DFT results

* yttrium scandium indium nitride (Y₂Sc₂InN₅) in R3̄m: MACE-MPA-0+D3(BJ) (machine-learned potential) Hill shear modulus 129.8 GPa, Hill-averaged Young's modulus 316.4 GPa, elastic tensor component C11 374.7 GPa, elastic tensor component C12 106.9 GPa, elastic tensor component C13 91.41 GPa, elastic tensor component C33 359.9 GPa
* Sn3Si5 in P1, neutral Si vacancy (site 1 of 5), 32-atom cell: GGA-PBEsol mean outward displacement of first-shell atoms from the defect site -0.367 Å, displacement d_max of the most displaced host atom 0.922 Å
* Cd2ZnTe3 in Imm2, (100) surface, 6.7 Å film: r²SCAN specific surface energy 0.3 J/m²
* Ga₂AlP₂As in P3m1, (112̄0)-oriented surface, t_film = 4.0 Å: HSE06@PBE ionisation energy 6.0 eV
* yttrium scandium nitride (YScN₂) in C2/m, (010)-oriented surface, t_film = 6.6 Å: HSEsol CBM depth below vacuum 1.6 eV
* copper gallium sulfide in R3̄m, neutral Vac_{Cu} center, 28-atom simulation cell, with respect to the elemental phases: r²SCAN formation energy -0.1 eV
* SnPt₃SSe₇ in Pm, neutral Vac_{Pt} center (next to 2 S and 4 Se), 24-atom host supercell: GGA-PBEsol mean density of states in a window of roughly ±0.4 eV centred on EF 0.335 states/eV per atom
* SnGe₃Si₈ in P3m1: revPBE calculated widest DOS gap near the Fermi level EF 0.213 eV, calculated energy separation between the highest filled and lowest empty states 0.213 eV
* In₄PN₃ in P4̄3m: GGA-PBEsol largest normal-mode wavenumber at the simulation cell's Brillouin-zone center 488.1 cm⁻¹, formation energy referenced to the F4̄3m phases of InP and InN 122.9 meV/atom
* sphalerite-type cadmium telluride: PET-OMat-S (machine-learned potential) mean atomic volume 36 Å3/atom; vs experimental value: volume 34.01 Å³/atom (diffraction)
* hafnium scandium nitride (Hf₂ScN₃) in Immm: GGA-PBEsol mean density of states in a window of roughly ±0.4 eV centred on EF 0.244 states/eV per atom, Drude plasma energy ħω_p averaged over directions 7.415 eV, direction-averaged ρλ 9.055 10⁻¹⁶ Ω m², formation energy referenced to the Fm3̄m phases of HfN and ScN -66.89 meV/atom
* Ge₂SbGaTe₅ in P3m1, neutral Vac_{Te} center (next to 3 Ga), 36-atom host supercell: rev-vdW-DF2 mean outward displacement of first-shell atoms from the defect site 0.303 Å, displacement d_max of the most displaced host atom 0.305 Å